Calculated properties

rev-vdW-DF2 run on Pd2Te in P63/mmc finished: volume per atom = 20.1 Å³/atom
r2SCAN run on Ag3BiTe4 in C2/m finished: volume per atom = 27.9 Å³/atom
r2SCAN run on pyrochlore lutetium titanate, ε_biax = +1% in the (001) plane finished: volume per atom = 11.5 Å³/atom
PBEsol run on SnKH in Ama2, ε_biax = -2% in the (001) plane finished: volume per atom = 26.1 Å³/atom
HSE06+D3(BJ) run on SbScS2Te in Cm finished: volume per atom = 24.3 Å³/atom
PBEsol run on VP (vanadium phosphide) in I41md finished: volume per atom = 12.9 Å³/atom; vs measured: VP (P63/mmc): volume 13.62 Å³/atom (diffraction)
MACE-MPA-0 (machine-learned potential) run on ZnIr3 in P4/mmm finished: volume per atom = 14.4 Å³/atom
HSE06 run on SnRhZrNa in F-43m finished: volume per atom = 17.9 Å³/atom
PBEsol run on Zr2Si3C4Ge in R3m, under an applied pressure of 6 GPa finished: volume per atom = 13.8 Å³/atom
PBEsol run on YAu2Al3 in P6/mmm finished: volume per atom = 18.3 Å³/atom
LDA run on SnHg2GeP4 in I-4 finished: volume per atom = 23.3 Å³/atom
BLYP+D3(BJ) run on InNaRb2F6 in I4/m, ε_biax = +2.4% in the (110) plane finished: volume per atom = 17.4 Å³/atom